Simulation summary

DFT-HSE06 run on Ta4TiVN6 in P-6 finished: average DOS within approximately ±0.4 eV of the Fermi level = 0.134 states/eV per atom
r²SCAN+SOC run on Au2HgSiS2Se2 in Fmm2, no. 42, on the lattice of Ag2HgSiS2Se2 finished: calculated VBM–CBM gap = 0.00 eV
DFT-HSE06 run on HfTiIn in P4/nmm, no. 129, on the lattice of HfZrIn finished: calculated VBM–CBM gap = 0.00 eV
DFT-PBEsol run on MnNi5 in Cmmm, no. 65 finished: polycrystalline longitudinal sound velocity = 6.219 km s⁻¹, polycrystalline transverse sound velocity = 3.417 km s⁻¹, elastic Debye temperature θD = 515.5 K
r²SCAN+SOC run on Ir3Ge in I4/mcm, no. 140 finished: average DOS within approximately ±0.4 eV of the Fermi level = 0.583 states/eV per atom
optB88-vdW run on KAuSe2 in P4/mbm, -3% biaxial strain in the (100) plane finished: average volume per atom = 26.5 A^3/atom [experiment: unstrained KAuSe2 (P4/mbm): volume = 27.16 Å³/atom (diffraction)]
MACE-MPA-0 (machine-learned potential) run on Ag2BiGaTe4 in I-4, no. 82 finished: elastic modulus C11 = 33.60 GPa, elastic modulus C12 = 27.87 GPa, elastic modulus C13 = 29.09 GPa, elastic modulus C33 = 34.94 GPa, elastic modulus C44 = -2.84 GPa
DFT-PBEsol run on Hf4NiGa in I422, no. 97 (remark: doubtful: the average over energy may be far from the value at the Fermi level itself, and can even change the other way) finished: average DOS within approximately ±0.2 eV of the Fermi level = 1.048 states/eV per atom
MACE-MPA-0 (machine-learned potential) run on BaB2GeO6 in R-3, no. 148, +0.75% uniaxial strain along [0001] finished: average volume per atom = 12.2 A^3/atom
DFT-PBEsol run on zinc-blende magnesium telluride, -1.2% uniaxial strain along [110] finished: E_strained − E_unstrained = 0.581 meV atom⁻¹, σ_uniaxial (tensile > 0) = -0.419 GPa
DFT-PBEsol run on Si3C in P3m1, no. 156, at 5 GPa finished: calculated VBM–CBM gap = 0.00 eV
DFT (LDA) run on CaHgO2 in P6_3/mmc, no. 194 (remark: doubtful: it includes the strain energy of another functional's geometry) finished: formation energy per atom = -2.03 eV per atom